DFT results

With PBE, we obtain for M'-YTaO4 [P2/c] (+2% biaxial strain in the (010) plane) an a of 5.247 Å, a lattice constant b of 5.417 Å, a cell length c of 5.439 Å, a ρ of 7.216 g cm⁻³, an avg. NN distance r_NN of 2.003 Å and a shortest Y nearest-neighbour distance of 2.349 Å. As measured, YTaO4 (M' monoclinic, P2/c) has a density of 7.55 g/cm³ (lightly doped phosphor). As measured, YTaO4 (P2/c) has a = 5.11, c = 5.292 Å (XRD, on the paper's own axes).

With PBE, we obtain for RbZn4As3 [P4/mmm] a lowest zone-center optical phonon frequency (negative if imaginary) of 24.03 1/cm.

Calculations on Na2NbO6Ta [P4/mmm, No. 123] with HSE06@PBE yield a theoretical energy band gap of 3.6 eV.

With Stillinger-Weber (force field), we obtain for ZnSe (zinc selenide) [R3m, No. 160] (biaxial ε_∥ = +1.5%, (0001) plane) a strain energy of 3.666 meV/atom and an average in-plane normal stress (+ tensile, − compressive) of 1.752 GPa.

Calculations on zincblende GeSi [F-43m, No. 216] with HSE06@PBE yield a theoretical minimum vertical band gap of 2.433 eV.

Calculations on CNTaW [R3m, No. 160] (+1.5% axial strain in the [0001] direction) with PET-MAD-S 1.6 (machine-learned potential) yield a volume of 11 A^3/atom.

Calculations on BiLiO6Zr2 [P4/mmm, No. 123] with PBEsol yield a theoretical energy band gap of 1.7 eV.

With PET-OMAD-S (machine-learned potential), we obtain for In2NP [P-4m2, No. 115] a volume of 20 A^3/atom.

Calculations on BaMg2Bi2 [P-3m1] with LDA yield an E_f of -0.7 eV/atom.

With PBE, we obtain for GeS2Sn [R-3m, No. 166] a volume of 22 A^3/atom.

Calculations on palmierite-type O8P2Sr3 with LDA (remark: without LO-TO splitting) yield a top zone-centre optical mode of 1056 1/cm. When it is measured, the highest zone-centre phonon is 1071 cm⁻¹ (powder, Raman).

Calculations on beta-GaS [P63/mmc] with PET-OMat-S (machine-learned potential) (remark: doubtful: it includes the strain energy of another functional's geometry) yield an E_f of -0.6 eV/atom. In experiments on GaS (P63/mmc), the formation enthalpy is -209.3 kJ/mol (298 K).